Computed values

- ordered Hf0.5Zr0.5MoN2 (space group #123): DFT-LDA density of states within about 0.2 eV of the Fermi energy 0.637 states/eV per atom
- antiperovskite La3AlN (space group Pm-3m), on the lattice of La3InN: DFT (PBEsol) density of states within about 0.2 eV of the Fermi energy 0.531 states/eV per atom, shear modulus (VRH average) 43.22 GPa, Hill-averaged Young's modulus 106.4 GPa, C11 134.6 GPa, C12 31.44 GPa, C44 38.41 GPa
- AuCu3-type YIn3 (space group #221): r2SCAN meta-GGA density of states within about 0.2 eV of the Fermi energy 0.421 states/eV per atom, mean Fermi speed 7.553 10⁵ m/s, unscreened plasma energy averaged over polarisation directions 6.558 eV, direction-averaged ρλ 10.98 10⁻¹⁶ Ω m²
- YPt5 (space group #191): r2SCAN meta-GGA density of states within about 0.2 eV of the Fermi energy 0.630 states/eV per atom, unscreened plasma energy averaged over polarisation directions 5.443 eV, bare in-plane plasma frequency ωp,ab 4.772 eV, bare c-axis plasma frequency ωp,c 6.583 eV, direction-averaged ρλ 9.774 10⁻¹⁶ Ω m², ρ0λ within the basal plane 12.89 10⁻¹⁶ Ω m²
- TiTa3 (space group #65): DFT (PBEsol) density of states within about 0.2 eV of the Fermi energy 1.594 states/eV per atom, mean Fermi speed 3.467 10⁵ m/s, unscreened plasma energy averaged over polarisation directions 6.561 eV, direction-averaged ρλ 5.355 10⁻¹⁶ Ω m²
- C15 LaPt2 (space group #227): WC density of states within about 0.2 eV of the Fermi energy 0.402 states/eV per atom
- YSi2 (space group #139): DFT (PBEsol) density of states within about 0.2 eV of the Fermi energy 0.387 states/eV per atom, mean Fermi speed 7.329 10⁵ m/s, unscreened plasma energy averaged over polarisation directions 5.492 eV, bare in-plane plasma frequency ωp,ab 5.503 eV, bare c-axis plasma frequency ωp,c 5.469 eV, direction-averaged ρλ 13.96 10⁻¹⁶ Ω m²
- TiMoN2 (space group #194): RPBE density of states within about 0.2 eV of the Fermi energy 0.615 states/eV per atom
- HfAu2Al (space group #225): r2SCAN meta-GGA density of states within about 0.2 eV of the Fermi energy 0.283 states/eV per atom, mean Fermi speed 8.566 10⁵ m/s
- RuCoNiAl3 (space group #99): DFT (PBE) density of states within about 0.2 eV of the Fermi energy 0.416 states/eV per atom
- BaSn (space group Cmcm): r2SCAN meta-GGA density of states within about 0.2 eV of the Fermi energy 0.293 states/eV per atom, mean Fermi speed 3.448 10⁵ m/s, unscreened plasma energy averaged over polarisation directions 1.628 eV, direction-averaged ρλ 85.81 10⁻¹⁶ Ω m²
- MoRuN (space group #129): TPSS density of states within about 0.2 eV of the Fermi energy 0.693 states/eV per atom
- RuRh (space group #166): DFT (PBE) density of states within about 0.2 eV of the Fermi energy 1.075 states/eV per atom, mean Fermi speed 5.900 10⁵ m/s, unscreened plasma energy averaged over polarisation directions 9.082 eV, bare in-plane plasma frequency ωp,ab 9.343 eV, bare c-axis plasma frequency ωp,c 8.535 eV, direction-averaged ρλ 4.122 10⁻¹⁶ Ω m²
- LiIr (space group #187): DFT (PBEsol) density of states within about 0.2 eV of the Fermi energy 0.642 states/eV per atom, shear modulus (VRH average) 67.17 GPa, Hill-averaged Young's modulus 176.6 GPa, C11 418.7 GPa, C12 207.1 GPa, C13 26.43 GPa
- ZrTaNb2N4 (space group #187): rev-vdW-DF2 density of states within about 0.2 eV of the Fermi energy 0.214 states/eV per atom
- PdAuSn (space group #139), constrained to the CuAuSn lattice: DFT (PBEsol) density of states within about 0.2 eV of the Fermi energy 0.437 states/eV per atom
- ZrTa2C3 (space group #164): r2SCAN meta-GGA density of states within about 0.2 eV of the Fermi energy 0.273 states/eV per atom
- LaPd2Ge2 (space group #139): DFT (PBEsol) density of states within about 0.2 eV of the Fermi energy 0.559 states/eV per atom
- LiHg (space group Pm-3m), on the lattice of LiPb: PBE+D3 density of states within about 0.2 eV of the Fermi energy 0.370 states/eV per atom, mean Fermi speed 10.59 10⁵ m/s
- NbO (space group Pm-3m), at 6 GPa: DFT (PBEsol) density of states within about 0.2 eV of the Fermi energy 0.360 states/eV per atom, shear modulus (VRH average) 164.7 GPa, Hill-averaged Young's modulus 415.8 GPa, C11 632.5 GPa, C12 120.6 GPa, C44 121.7 GPa
- TiW7 (space group #229): DFT (PBEsol) (remark: doubtful) density of states within about 0.2 eV of the Fermi energy 0.399 states/eV per atom
- TaC2 (space group #191), constrained to the TaB2 lattice: DFT (PBE) density of states within about 0.2 eV of the Fermi energy 0.488 states/eV per atom, mean Fermi speed 7.832 10⁵ m/s
- Mo2CAl (space group #187): DFT (PBE) density of states within about 0.2 eV of the Fermi energy 0.593 states/eV per atom, mean Fermi speed 3.512 10⁵ m/s
- KCuP (space group #194): r2SCAN meta-GGA density of states within about 0.2 eV of the Fermi energy 0.620 states/eV per atom
- rock-salt NbC (space group Fm-3m): DFT (PBE) density of states within about 0.2 eV of the Fermi energy 0.380 states/eV per atom, mean Fermi speed 7.812 10⁵ m/s, unscreened plasma energy averaged over polarisation directions 7.319 eV, direction-averaged ρλ 7.263 10⁻¹⁶ Ω m²
- rock-salt TaC (space group #225): WC density of states within about 0.2 eV of the Fermi energy 0.315 states/eV per atom, mean Fermi speed 9.586 10⁵ m/s, unscreened plasma energy averaged over polarisation directions 8.277 eV, direction-averaged ρλ 6.962 10⁻¹⁶ Ω m²; vs experiment: plasma energy = 7.9 eV (fit to optical phase data)
- yuanjiangite (AuSn), (11-20) in-plane biaxial strain of -0.8%: PW91 density of states within about 0.2 eV of the Fermi energy 0.341 states/eV per atom, mean Fermi speed 11.31 10⁵ m/s, E(ε) − E(0) 0.816 meV per atom, average in-plane stress (σxx + σyy)/2 (tensile > 0) -0.761 GPa
- Ni2Si (space group I4/mmm): DFT (PBE) density of states within about 0.2 eV of the Fermi energy 0.454 states/eV per atom, mean Fermi speed 5.984 10⁵ m/s
- AlCu (space group #166): DFT (PBEsol) density of states within about 0.2 eV of the Fermi energy 0.328 states/eV per atom, mean Fermi speed 9.266 10⁵ m/s, shear modulus (VRH average) 45.59 GPa, Hill-averaged Young's modulus 121.4 GPa, C11 162.5 GPa, C12 105.0 GPa; vs experiment: AlCu (body-centred orthorhombic): Young's modulus = 138 GPa
- TiTaRu2 (space group #123): DFT (PBE) density of states within about 0.2 eV of the Fermi energy 0.826 states/eV per atom, mean Fermi speed 3.284 10⁵ m/s
- 211 MAX phase Nb2AlC, +3.6% strain along the [0001] axis, no transverse cell relaxation: DFT (PBE) density of states within about 0.2 eV of the Fermi energy 0.424 states/eV per atom, E(ε) − E(0) 15.99 meV per atom, axial stress under uniaxial loading (tensile positive) 9.585 GPa
- TaVC (space group #156): DFT (PBE) density of states within about 0.2 eV of the Fermi energy 0.374 states/eV per atom, mean Fermi speed 2.585 10⁵ m/s